Computed values

1. Ti5PtZn2 [C2/m]: PBEsol density of states within about 0.4 eV of the Fermi level 1.205 states/eV per atom
2. GaAg2Sr2 [C2/c], (100) facet, 20.0 Å film: r2SCAN+SOC density of states within about 0.2 eV of the Fermi level 0.558 states/eV per atom
3. Zn6NiIrBa2 [R-3m]: MACE-MPA-0 (machine-learned potential) energy of formation -0.29 eV/atom
4. Pd2PtMg3 [P4/mmm]: MS-B86bl (remark: doubtful: it includes the strain energy of another functional's geometry) energy of formation -0.77 eV/atom
5. cristobalite-like GeSe2 [I-42d], Re dopant on a Ge site, 1 in 10: vdW-DF2 net spin moment of the cell 1 μB, largest spin moment on one atom 0.508 μB
6. Ga5P2Sb3 [Imm2], (100) facet, 4.1 Å film: PBEsol ionization energy 5.10 eV
7. Pt2IrZr [P4/mmm]: optB88-vdW density of states within about 0.4 eV of the Fermi level 0.548 states/eV per atom
8. TaCa3N3 [Cmcm], (001) facet, 7.6 Å film: r2SCAN computed smallest direct gap 0.318 eV
9. In3YLa2Se6 [C2/m]: HSE06 energy of mixing from YInSe2 and LaInSe2 in the R-3m structure 4.488 meV/atom
10. CdPb2SeTe2 [C2/m], (110) facet, 8.3 Å film: LDA (remark: doubtful: it includes the strain energy of another functional's geometry) surface energy 0.30 J/m2
11. HfSn2F8, ultrathin sheet: HISS computed widest gap near the Fermi level 6.300 eV, computed gap between filled and empty levels 6.300 eV
12. Ga3In3P2Sb4 [Cm], Sn dopant on an In site (site 1 of 3), 1 in 9: HSE06 substitution energy 0.53 eV
13. Rh2PtIn [I4/mmm], (100) surface, 4.0 Å film: MS-B86bl density of states within about 0.2 eV of the Fermi level 1.425 states/eV per atom
14. In3AsS3 [Cm], (010) facet, 8.1 Å film: r2SCAN+rVV10 surface energy 0.52 J/m2
15. Mg3S2Se [Immm], (100) surface, 7.4 Å film: HSE12s ionization energy 5.85 eV
16. ZrHf3O8 [Pm], N dopant on an O site (site 2 of 8), 1 in 16: GW (G₀W₀@r2SCAN) (remark: doubtful) computed widest gap near the Fermi level 2.118 eV
17. Pd2La2SiAs [P-6m2]: r2SCAN computed band gap 0.00 eV
18. AgCu2 [P3112], (11-20) surface, 8.4 Å film: AM05 work function 4.24 eV
19. V3Nb2Ta2C7 [R-3m]: PET-OMat-S (machine-learned potential) elastic constant C44 201.2 GPa, Poisson's ratio (Hill average) 0.242
20. Na2H4NiSe2O10 [P-1]: HSE06 lattice constant a 5.525 Å, lattice constant b 5.969 Å, lattice constant c 7.250 Å; vs expt.: a = 5.912, b = 7.182, c = 5.511 Å (structure determination, on the paper's own axes)
21. Ni5Fe4Mn [P4/m], (110) facet, 11.7 Å film: r2SCAN+rVV10 (remark: doubtful: it includes the strain energy of another functional's geometry) surface energy 2.94 J/m2
22. Ba2ZnBi2 [Cmc21], (100) surface, 9.7 Å film: LDA (remark: doubtful: it includes the strain energy of another functional's geometry) surface energy 0.66 J/m2
23. AlRh7 [Fm-3m], Au dopant on a Rh site (next to 2 Al and 10 Rh), 1 in 28: HSE03 density of states within about 0.4 eV of the Fermi level 0.700 states/eV per atom
24. TaHfCa2N4 [P2/m], neutral Hf vacancy, 32-atom cell, from the pure elements: r2SCAN defect formation energy 4.62 eV